HfNi3 (space group I4/mmm) / r2SCAN meta-GGA / root-mean-square Fermi velocity: 3.98 10⁵ m/s / plasma frequency along a: 3.81 eV / plasma frequency along b: 3.81 eV / plasma frequency along c: 1.45 eV
Fe2O(PO4) (space group Pnma) / r2SCAN+U / formation energy: -2.08 eV/atom
GaB3As4 (space group I-42m), H_i / the study of a defect (r2SCAN+rVV10, against HSE06's band edges) / defect's formation energy in mid-gap, under the growth that favours it: 2.48 eV
TiWC2 (space group P6_3/mmc) / r2SCAN meta-GGA / volume: 10.5 Å³/atom
Ru2TlAs2 (space group I4/mmm) / r2SCAN meta-GGA / density: 8.39 g/cm³ / cohesive energy: 4.24 eV/atom / states at Fermi level: 0.559 per eV per atom
K2Sn2S5(021) slab (space group C2/c) / r2SCAN meta-GGA / surface energy: 0.21 J/m2
BeZr6Cl12 (space group R-3) / r2SCAN+rVV10 / volume: 23.2 Å³/atom
CsTaF6 (space group R-3m), pH: 7 / a Pourbaix diagram (r2SCAN, with tabulated energies of ions and oxides) / driving force to decompose in water at pH 7 and 1.23 V: 0.35 eV per atom / share of its atoms other than O and H that dissolve or leave as gas at pH 7 and 1.23 V: 88 % / volume of the solids with oxygen that it turns into at pH 7 and 1.23 V, over its own: 0.3
CeTeBr (space group Pnma) / r2SCAN+rVV10 / calculated band gap: 0.91 eV
BeGa23Nb5PO48 (space group Cm) / r2SCANh / density: 5.54 g/cm³ / energy above competing phases: 54 meV/atom
LiAgGeF6 (space group P-31c) / HSE06 hybrid DFT / calculated band gap: 4.81 eV
Lu2Sc2C3(100) slab (space group I2_13) / HSE06, as a correction to r2SCAN+rVV10 / ionisation energy by HSE06 at the most stable face: 3.40 eV / electron affinity by HSE06: 2.30 eV
Hf4Ir2Pd2Sn2SbAs (space group R3m) / r2SCAN meta-GGA / formation energy: -0.89 eV/atom
Zr5RuN3(001) slab (space group P4/mmm) / r2SCAN meta-GGA / surface energy: 1.85 J/m2
CaGeSi (space group R-3m) / r2SCAN+rVV10 / volume: 22.5 Å³/atom
CsIn2GaSb2Te2 (space group I-4m2) / r2SCAN+rVV10 / shear modulus: 18 GPa / Young's modulus: 45 GPa
CsAsSeS5 (space group P1) / r2SCAN+rVV10 / magnetic moment: 0.00 μB/atom
CaAg2Te2 (space group P-3m1) / HSEsol / calculated least direct gap: 1.78 eV / calculated band gap with spin-orbit coupling: 1.51 eV / density: 6.38 g/cm³ / energy above competing phases: -6 meV/atom
tetragonal β-Bi2O3 / the study of doping limits (r2SCAN, against HSE06's band edges) / n-type doping limit below the conduction-band bottom: 0.03 eV
Sc4V6C9 (space group P2/m) / r2SCAN meta-GGA / density: 4.90 g/cm³ / energy above competing phases: 92 meV/atom / cohesive energy: 6.49 eV/atom / states at Fermi level: 0.28 per eV per atom
CaLaNiN (space group Cmcm) / r2SCAN meta-GGA / volume: 19.7 Å³/atom
Ti36SnSi17N18 (space group P-6m2) / r2SCAN meta-GGA / calculated band gap: 0.00 eV
LuSc2WRu4 (space group P4/mmm) / r2SCAN meta-GGA / bulk modulus: 176 GPa
HfTi2Al (space group I4/mmm) / r2SCAN meta-GGA / formation energy: -0.22 eV/atom